Formula  Symmetry  System  Functional  Remark  Result  experimental value
NaMgBO3  C2/m  -  DFT-r2SCAN  -  V/N 9.9 A^3/atom  NaMgBO3 (C2/c): volume 10.02 Å³/atom (295 K, diffraction)
Nb3N2  R-3c  -  DFT-HSE06  -  V/N 12.2 A^3/atom  -
HfIrCu  Pnma  -  DFT-r2SCAN  -  crystal density 14.88 g/cm3; energy relative to the most stable decomposition products 129 meV per atom; E_coh 6.37 eV/atom; density of states at the Fermi energy 0.45 per eV per atom  -
Bi3Ir  Pnma  -  DFT-r2SCAN  -  E_f 0.02 eV/atom  -
GaAg2BSe4  I-4  -  DFT-r2SCAN  -  net magnetization 0.00 μB/atom  -
BiSn2Ba  Cm  -  r2SCAN+rVV10, from the optical spectrum  -  Drude plasma energy ħω_p 3.09 eV  -
Ag2In2TeS3  C2  -  Boltzmann equation in r2SCAN  -  relative coherence contribution to the lattice thermal conductivity at 300 K (r2SCAN) 12.18 %; ratio of maximum to minimum directional lattice thermal conductivity at 300 K from the Boltzmann transport equation with the r2SCAN functional 1.36; r2SCAN BTE phonon thermal conductivity κph in the direction of poorest heat conduction at 300 K 0.69 W/(m K); r2SCAN average phonon linewidth-to-frequency ratio at 300 K 4.3 %; mean κ_lat at T = 300 K obtained by solving the phonon Boltzmann equation with r2SCAN force constants 0.78 W/(m K)  -
Ag2ZnGeTe4  I-4  -  MPB, on r2SCAN with the gap of HSE06  -  minimum wavelength for anomalous GVD in a waveguide 1708 nm  -
ilmenite-type ZnGeO3  R-3  -  r2SCANh  -  E_f -1.78 eV/atom  -
ZrW2O8  P213  (111) surface  DFT-r2SCAN  -  surface formation energy 0.61 J/m^2  -
In4SrLi  Cmcm  -  DFT-r2SCAN  -  net magnetization 0.00 μB/atom  -
SnOHBr  C2/m  -  r2SCAN+rVV10  -  net magnetization 0.00 μB/atom  -
GaZnPS  R3m  -  DFT-HSE06  -  highest zone-centre vibrational wavenumber from HSE06, excluding the LO shift 375 cm⁻¹; maximum IR mode intensity calculated with HSE06 447 km/mol per formula unit; HSE06 total integrated infrared absorption intensity per unit volume 15.94 km/mol per Å³; HSE06-calculated ratio of the strongest infrared line's strength to the summed strength of all lines 35 %  -
Al8Mn4Lu  I4/mmm  -  DFT-r2SCAN  -  E_f -0.36 eV/atom  -
ThYN2  P4/mmm  -  DFT-PBEsol  -  bulk resistivity at room temperature 12.1 μΩ-cm  -
WLuN2 (111)  Pnma  -  r2SCAN+rVV10  -  workfunction 3.63 eV  -
Mo3V2TiB4 (120)  Amm2  -  DFT-r2SCAN  -  surface formation energy 3.60 J/m^2  -
GaLuBr  P-3m1  -  DFT-r2SCAN  -  calculated band-gap energy 0.00 eV  -
Tb (10-12)  P63/mmc  -  r2SCAN+rVV10  -  surface formation energy 1.23 J/m^2  -
TiMg2N2  P-3m1  -  r2SCAN+rVV10  -  crystal density 3.45 g/cm3; energy relative to the most stable decomposition products 77 meV per atom; E_coh 4.86 eV/atom; density of states at the Fermi energy 0.32 per eV per atom  -
Ba3SrO4  Pm-3m  -  DFT-r2SCAN  -  calculated band-gap energy 2.51 eV  -
Ga2MgSiN4  Pmn21  -  DFT-r2SCAN  -  G 113 GPa; tensile modulus 283 GPa  -
SnZnAg2S4 (101)  I-4  -  DFT-r2SCAN  may be polar  surface formation energy 0.44 J/m^2  -
Rb2KInF6  Fm-3m  -  DFT-r2SCAN  -  high-frequency dielectric constant ε∞ (r2SCAN) 2.02  -